DFT results

Q: What does r2SCAN meta-GGA give for SnSSe (space group Cc) (under uniaxial strain of +1.6% in the [010] direction)?
A: The volume per atom is 31.0 Å^3/atom.

Task: estimate the GGA-PBEsol result for NbMoN2 (space group P-6m2).
Answer: N(E) within ~0.2 eV of EF 0.456 states/eV per atom and average band velocity magnitude at EF 4.785 10⁵ m/s

Q: What does r2SCAN meta-GGA give for In2GaN3 (space group P3m1)?
A: The calculated energy gap is 0.25 eV.

Task: estimate the HSE06 hybrid DFT result for α-GeTe (space group R3m) (-2.4% biaxial strain in the (10-10) plane, other dimensions held) (remark: doubtful: the step to a band edge, which was taken from another method's bands, may not hold here).
Answer: calculated direct gap Eg,dir 0.390 eV

Task: estimate the GGA-PBE result for In2Ga3AlSb6 (space group P3m1).
Answer: formation enthalpy -0.13 eV per atom

Task: estimate the GGA-PBEsol result for zinc-blende ZnS (space group F-43m).
Answer: volume per atom 19.2 Å^3/atom
Experimentally, it has a volume of 19.09 Å³/atom (diffraction).

Q: What does rSCAN give for TaVH (space group Cm) ((001) in-plane biaxial strain of +1.5%)?
A: The N(E) within ~0.2 eV of EF is 0.566 states/eV per atom and the average band velocity magnitude at EF is 4.832 10⁵ m/s.

Task: estimate the GGA-PBE result for a sheet of GeBi2Te4 (+2% uniaxial strain along a shortest lattice vector) (remark: doubtful).
Answer: IP 4.65 eV

Q: What does MACE-MPA-0 (machine-learned potential) give for MgCd2Zn2S5 (space group R3m)?
A: The C44 is 15.55 GPa.

Task: estimate the GGA-PBE result for PtPdTe2Se2 (space group Pm) (under 1 GPa).
Answer: lattice parameter a 5.019 Å, cell length b 3.946 Å, c-axis lattice parameter 6.841 Å, density ρ 8.760 g/cm^3, mean nearest-neighbour distance 2.612 Å and shortest center-to-vertex distance in the Se coordination polyhedron 2.575 Å

Q: What does PET-OMat-S (machine-learned potential) give for Mn2AlSb (space group P2_1) ((100) in-plane biaxial strain of -1.6%)?
A: The strain energy is 4.882 meV per atom and the average of the two in-plane principal stresses (tension taken as positive) is -3.200 GPa.

Q: What does WC give for AuAg2AsS4 (space group P-42m)?
A: The calculated energy gap is 0.00 eV.

Q: What does AM05 give for TaNbC2 (space group P-6) (under 2.5 GPa)?
A: The volume per atom is 11.8 Å^3/atom.

Task: estimate the PET-OMat-S (machine-learned potential) result for Au3Cu3Sn2 (space group Pm) (remark: without LO-TO splitting).
Answer: highest Γ-point phonon frequency 169 1/cm

Task: estimate the PET-OMat-S (machine-learned potential) result for GeCuTe2 (space group P4/mmm).
Answer: formation enthalpy 0.03 eV per atom

Task: estimate the PET-OMAD-S (machine-learned potential) result for GeSi9C2 (space group Pm) (under uniaxial strain of -1% in the [100] direction).
Answer: volume per atom 16.2 Å^3/atom

Q: What does DFT-LDA give for FeNiS4 (space group P2/m) (uniaxially strained by +1% along [100], zero transverse strain)?
A: The mean nearest-neighbour distance is 2.190 Å, the shortest center-to-vertex distance in the S coordination polyhedron is 2.117 Å and the longest S–X distance (X = first-shell neighbor) is 2.305 Å.

Q: What does rev-vdW-DF2 give for CdPbO2 (space group P4mm) (at 4.5 GPa)?
A: The direction-averaged hole mass mh (harmonic mean) is 0.423 m_0.

Task: estimate the GGA-PBE result for HfMoN2 (space group P-3m1).
Answer: lowest Γ-point phonon frequency excluding acoustic modes (imaginary reported as negative) 147.2 1/cm

Q: What does RPBE give for ZnCo2Ge (space group Fm-3m)?
A: The N(E) within ~0.2 eV of EF is 0.646 states/eV per atom, the average band velocity magnitude at EF is 2.945 10⁵ m/s and the maximum local spin moment is 0.251 μB.

Q: What does GGA-PBE give for CdZnF4 (space group I4_1/amd)?
A: The volume per atom is 12.4 Å^3/atom.

Task: estimate the MACE-MPA-0 (machine-learned potential) result for EuHfO2S (space group P4/mmm).
Answer: lowest Γ-point phonon frequency excluding acoustic modes (imaginary reported as negative) -152.3 1/cm

Q: What does PW91 give for Cd2ZnTe3 (space group Cm) (under uniaxial strain of +1% in the [001] direction)?
A: The calculated energy gap is 0.52 eV.

Task: estimate the r2SCAN meta-GGA result for SnGeSi2O8 (space group C2) ((001) in-plane biaxial strain of +1.5%).
Answer: volume per atom 15.5 Å^3/atom